Calculated properties

Compound, Symmetry, System, Theory, Remark, Result, experiment
PbSn3O4, Cm, -, DFT (LDA), -, ΔE_f -1.40 eV atom⁻¹, -
LiCa2Mg, Fm-3m, "biaxial ε_∥ = -1.5%, (001) plane", DFT (r2SCAN), -, density of states within about 0.2 eV of the Fermi energy 0.999 states/eV per atom; average Fermi velocity 4.747 10⁵ m/s, -
GaAlNAs, Pmm2, -1% strain applied along the [001] axis, DFT-PBE, -, density of states within about 0.2 eV of the Fermi energy 0.139 states/eV per atom, -
HfGa, P-6m2, -, MACE-MPA-0 (machine-learned potential), -, ΔE_f -0.26 eV atom⁻¹, -
ZrCo2, Fd-3m, -, DFT (r2SCAN), -, Poisson's ratio (Hill) 0.296; aggregate compressional wave velocity V_P 6.168 km/s; polycrystalline shear wave velocity 3.319 km/s; Debye temperature (elastic) 465.2 K, Debye temperature = 420 K (from elastic constants)
Ca2MgZn3O6, R3, "biaxial ε_∥ = -3%, (0001) plane", DFT-PBE, -, hole conductivity effective mass (directional harmonic mean) 1.895 mₑ; total energy per atom referenced to zero strain 11.58 meV per atom; half-trace of the in-plane stress tensor (compression negative) -4.488 GPa, -
Pt5InP, P4/mmm, "biaxial ε_∥ = +1.5%, (001) plane", MACE-MPA-0 (machine-learned potential), -, average volume per atom 16.3 Å3/atom, -
LaSc2N3, P-3m1, -, PET-OMAD-S (machine-learned potential), -, G_VRH 77.34 GPa; VRH Young's modulus 199.4 GPa; c11 226.9 GPa; c12 109.7 GPa; c13 108.7 GPa; c33 328.3 GPa, -
YNi2B2C, I4/mmm, -, MS2, -, average volume per atom 10.7 Å3/atom, -
CdGeN2, P3m1, +3% biaxial strain in the (0001) plane, DFT-PBE, -, density of states within about 0.2 eV of the Fermi energy 0.166 states/eV per atom; average Fermi velocity 1.769 10⁵ m/s; total energy per atom referenced to zero strain 14.19 meV per atom; half-trace of the in-plane stress tensor (compression negative) 5.477 GPa, -
RbMnSb, P4/nmm, "biaxial ε_∥ = +3%, (001) plane", TASK, doubtful, average electron effective mass 0.41 mₑ, -
InGaO3, Cm, "biaxial ε_∥ = -2.4%, (010) plane", DFT-PBEsol, -, lattice constant a 12.24 Å; b 3.280 Å; length of lattice vector c 5.880 Å; mass density 6.627 g/cm^3; avg. NN distance r_NN 1.927 Å; minimum first-shell coordination distance d_min of In 1.996 Å, -
GaAlPSb, Cm, -, PBE+D3(BJ), -, hole conductivity effective mass (directional harmonic mean) 0.462 mₑ, -
CeTe3, -, "ultrathin sheet, under an in-plane biaxial strain of +2%", DFT-PBE, -, highest spin magnetic moment among all atomic sites 0.616 Bohr magnetons, -
NaLaHfSnO6, I-4, +0.8% strain applied along the [110] axis, PET-OMAD-S (machine-learned potential), -, "total energy per atom referenced to zero strain 0.599 meV per atom; uniaxial stress (+ tensile, − compressive) 1.670 GPa", -
spinel Co3S4, -, "biaxial ε_∥ = +1.5%, (001) plane", MACE-MPA-0 (machine-learned potential), -, average volume per atom 14.5 Å3/atom, unstrained Co3S4 (Fd-3m): volume = 14.84 Å³/atom (diffraction)